formula  symmetry  case  expt.  method  remark  result
SmPaP2  R-3m  -  -  PBEsol, at 300 K with vibrations  -  V(300 K) from PBEsol including phonons 22.51 Å³ per atom
MgTi2Ir2Sn2  I-42d  -  -  r2SCAN  -  ΔEf -0.7 eV per atom
Zn2(NO3)Cl3  C2  -  -  r2SCAN+rVV10  -  net magnetic moment μ 0.0 μB per atom
Li2Ge3ON4  Cm  -  -  r2SCAN+rVV10  -  net magnetic moment μ 0.0 μB per atom
In2SiF6  Fm-3m  start: r²SCAN  -  G₀W₀@r2SCAN  -  minimum direct gap from r²SCAN-based G₀W₀ 6.58 eV; r2SCAN-based G0W0 direct–fundamental gap difference 0.00 eV
KAcO2  P6_3/mmc  -  -  PBEsol  without LO-TO splitting  highest Γ-point phonon frequency 400 cm-1
VSiAs  I4/mmm  -  -  r2SCAN  -  crystallographic density Dx 5.87 g cm⁻³; E_compound − E_competing phases 190 meV per atom; cohesive energy 4.35 eV per atom; electronic density of states at the Fermi level N(EF) 0.44 per eV per atom
NaTlRe2O8  R-3  -  -  r2SCAN+rVV10  -  atomic volume 16 Å³ per atom
Rb2PbCl6  Fm-3m  -  volume = 29.43 Å³/atom (diffraction)  r2SCAN+rVV10  -  atomic volume 29 Å³ per atom
Li2SiF6  P-31m  -  -  r2SCAN  -  atomic volume 9 Å³ per atom
Rh3CdIn2  P4/mmm  -  -  r2SCAN  -  atomic volume 16 Å³ per atom
double perovskite Cs2CuSbCl6  -  -  -  HSE06  -  atomic volume 29 Å³ per atom
LaGaSe2  R-3m  -  -  r2SCAN  -  electronic part of the relative permittivity (εel) 7.97; frequency of the lowest Γ-point optical mode 43 cm-1; maximum zone-center phonon frequency with LO-TO splitting 190 cm-1; mean wavenumber of the polar vibrational modes 59 cm-1
ScOF  Imma  -  -  HSE06  -  calculated band-gap energy 6.0 eV
Li2BC  P6_3/mmc  -  -  r2SCAN+rVV10  -  ΔEf -0.3 eV per atom
SrNb3O6  P-62m  -  -  r2SCAN  -  net magnetic moment μ 0.0 μB per atom